| compound | space group | system | functional | remark | result | lab value |
|---|---|---|---|---|---|---|
| Zr3As4 | I-43d, cubic | uniaxial ε_[001] = -2.4%, ε⊥ = 0 | SevenNet-0 (machine-learned potential) | - | strain energy 5.659 meV atom⁻¹; applied uniaxial stress (σ > 0 for tension) -4.188 GPa | - |
| Cr3TiHf2C2 | P3m1, trigonal | - | PET-OMat-S (machine-learned potential) | - | K0 148 GPa | - |
| Al2MgSe4 | Aem2, orthorhombic | - | LDA | doubtful: it includes the strain energy of another functional's geometry | formation energy per atom -1.0 eV/atom | - |
| MnB | Cmcm | +3% biaxial strain in the (001) plane | r²SCAN | doubtful | strain energy 20.28 meV atom⁻¹; average in-plane stress (σxx + σyy)/2 (tensile > 0) 11.92 GPa | - |
| Cd3HgSe4 | Pm-3m | - | WC | - | cell volume per atom 22 Å3/atom | - |
| Ni4Ta3 | I4/mmm, tetragonal | (110)-plane biaxial strain: +1.6% | SevenNet-l3i5 (machine-learned potential) | - | cell volume per atom 14 Å3/atom | - |
| Cu2Ag | Cmcm, orthorhombic | - | PBEsol | - | lowest optical phonon frequency at Γ (imaginary shown as negative) 74.18 1/cm | - |
| C11H24Cl6Ga2Te2 | P-1, triclinic | under 1 GPa | HSE06+D3 | - | calculated minimum direct band gap 5.058 eV; harmonic average of the effective mass of holes over crystal directions 5.483 mₑ | - |
| CuNpAsO | P4/nmm, tetragonal | - | HSE06 | - | magnetization M 0.8 Bohr magnetons per atom | - |
| Cu7Pd2 | P-31m | - | r²SCAN | - | calculated bandgap energy 0.0 eV | - |
| C26H28N4O2 | P21/c, monoclinic | under 1 GPa | r²SCAN+D3(BJ) | without LO-TO splitting | highest phonon wavenumber at q = 0 (without LO–TO splitting) 3238 1/cm | - |
| Zn2GeO4 | I-42d | - | PBEsol | - | calculated minimum direct band gap 1.958 eV | Zn2GeO4 (R-3): band gap = 4.68 eV |
| B20 CrGe | - | (001)-plane biaxial strain: -3% | rSCAN | doubtful | cell volume per atom 13 Å3/atom | - |
| GaCd2LiSe3S | P1, triclinic | - | PBEsol | - | harmonic average of the effective mass of holes over crystal directions 0.384 mₑ; energy per atom referenced to the Cm-ordered phase with 67% unlike pairs 20.94 meV atom⁻¹ | - |
| Mg2LiAlSe4 | I-42m | - | HSE06 | - | lowest optical phonon frequency at Γ (imaginary shown as negative) 81.36 1/cm | - |
| Al2ZnO4 | P-42m, tetragonal | - | PBEsol | - | cell volume per atom 12 Å3/atom | Al2ZnO4 (Fd-3m): volume = 9.44 Å³/atom (diffraction) |